First-principles data

At the HSE06 level, AuCu2Hg (space group I-4m2, tetragonal) shows a lowest zone-center optical phonon frequency (negative if imaginary) of 83.72 1/cm.

According to r²SCAN, Ag3AuHg2O8 (space group P-1, triclinic) has a volume of 13.0 A^3/atom.

According to LDA, antifluorite K2SnCl6 ((001) in-plane biaxial strain of -1%) has a ΔE vs. the undeformed cell of 0.527 meV per atom and a ⟨σ∥⟩ (tension positive) of -0.348 GPa.

At the RPA@r2SCAN level, LiNbO3-type ZnGeO3 (space group R3c, rhombohedral) shows a ΔEf of -1.77 eV atom⁻¹.

According to PET-OMat-S (machine-learned potential), PbRuO3 (space group Pnma, orthorhombic) (8 GPa) has a volume of 12.1 A^3/atom.

At the optB88-vdW level, Li5Ge (space group R32) shows an average DOS within approximately ±0.2 eV of the Fermi level of 0.342 states/eV per atom.

At the HSE06 level, Hf2Zr4FeSn2 (space group Amm2, orthorhombic) shows a calculated electronic band gap of 0.00 eV.

At the r2SCAN+SOC level, Li2Al2SiS6 (space group Cc) shows a ΔEf of -1.28 eV atom⁻¹.

According to v2-sregTM, Y2ZrIr3 (space group P4/mmm, tetragonal) ((001) in-plane biaxial strain of +1%) (remark: doubtful) has an average DOS within approximately ±0.2 eV of the Fermi level of 0.557 states/eV per atom.

At the PBEsol level, Ag9Li (space group Pmmm) shows a B0 of 103 GPa.

At the LDA level, HfNiSiAs (space group P4/nmm) shows a ΔEf of -0.74 eV atom⁻¹.

According to vdW-DF-cx, Pb6Se5Te (space group P-3m1) (remark: doubtful) has an effective mass of electrons of 0.13 m_e.

At the r²SCAN level, Hf2InN (space group R-3m) shows a lattice parameter a of 3.219 angstrom, a lattice parameter c of 22.29 angstrom, a density of 12.10 g/cm3, a mean nearest-neighbour distance of 2.451 angstrom, a minimum distance from N to its nearest neighbors of 2.239 angstrom and a distance from N to its farthest first-shell neighbor of 2.239 angstrom.

At the rVV10 level, C10H9BrClNO2 (space group P2_1, monoclinic) (4 GPa) shows a calculated electronic band gap of 3.52 eV.

At the HSE06 level, Au5Al3 (space group P4/mmm) shows an average DOS within approximately ±0.2 eV of the Fermi level of 0.229 states/eV per atom.

At the AM05 level, Zr2Ag5 (space group I4/mmm, tetragonal) shows an average DOS within approximately ±0.2 eV of the Fermi level of 0.454 states/eV per atom.

At the SevenNet-l3i5 (machine-learned potential) level, Pb2SnBeTe4 (space group C2/m, monoclinic) shows a ΔEf of -0.20 eV atom⁻¹.

At the PET-OMat-S (machine-learned potential) level, AgPd7Al8 (space group Cm, monoclinic) shows a volume of 15.9 A^3/atom.

At the HSE06 level, Sr2Bi2O7 (space group C2/m, monoclinic) shows a calculated electronic band gap of 2.78 eV.

At the PET-OMat-S (machine-learned potential) level, ZnCu2Al2S6 (space group P1, triclinic) shows a GH of 19.33 GPa, a Hill Young's modulus EH of 50.54 GPa, a Poisson's ratio from the Hill-averaged bulk and shear moduli of 0.307, a longitudinal wave velocity of the polycrystalline aggregate of 4.606 km/s, an isotropic aggregate VS of 2.429 km/s and a Debye temperature ΘD from the average sound velocity of 296.8 K.

At the AM05 level, TiTaRu2Al4 (space group P4mm, tetragonal) (remark: doubtful: it includes the strain energy of another functional's geometry) shows a ΔEf of -0.33 eV atom⁻¹.

According to PET-OMat-S (machine-learned potential), Fe6O (space group P-31m, trigonal) has a volume of 13.9 A^3/atom.

At the r²SCAN level, Ta3Co4Ag (space group P3m1, trigonal) shows a calculated electronic band gap of 0.00 eV.

At the HSE06 level, NpBr4 (space group I41/amd) (+2.25% biaxial strain in the (100) plane) shows a maximum spin magnetic moment on a single atom of 3.191 μ_B.

At the PBEsol level, Na2LuScTe4 (space group P2/m, monoclinic) shows a volume of 28.9 A^3/atom.

According to PET-MAD-S 1.6 (machine-learned potential), rock-salt CdTe (space group Fm-3m) (+0.75% biaxial strain in the (111) plane) has a volume of 28.5 A^3/atom. When unstrained CdTe (F-43m) is measured, the volume is 34.01 Å³/atom (diffraction).

At the PET-OMAD-S (machine-learned potential) level, Rb2TaSBr5 (space group I4mm, tetragonal) shows a ΔEf of -1.42 eV atom⁻¹.

According to PBEsol, Fe6CoSi7 (space group P4/mmm, tetragonal) (remark: without LO-TO splitting) has a highest phonon wavenumber at q = 0 (without LO–TO splitting) of 492 1/cm.

According to r²SCAN, Ni3P2 (space group P-4m2) (+3% uniaxial strain along [100]) has a lattice parameter c of 5.764 angstrom, a density of 6.530 g/cm3, a mean nearest-neighbour distance of 2.192 angstrom, a minimum distance from P to its nearest neighbors of 2.180 angstrom, a distance from P to its farthest first-shell neighbor of 2.377 angstrom and a strain averaged over the two transverse directions of -1.210 %.

According to PET-OMat-S (machine-learned potential), ZrTiN2 (space group C2/m, monoclinic) (-4.5% uniaxial strain parallel to [100]) has a volume of 10.8 A^3/atom.

At the r2SCAN+D3(BJ) level, C7H10O5 (space group P2_1, monoclinic) (1.5 GPa) shows a calculated electronic band gap of 4.88 eV.

At the HSE06+BSE level, Sc2AlNbO7 (space group C2/m, monoclinic) (C2/m ordering, 100% unlike pairs) shows a binding energy Eb of the lowest-energy direct exciton of 1.063 eV, an optical gap (lowest bright exciton) of 4.413 eV, a lowest photon energy hν with α ≥ 10 μm⁻¹ of 4.514 eV, a reflectivity R(λ = 589 nm) of 10.84 % and a 589 nm refractive index of 1.982.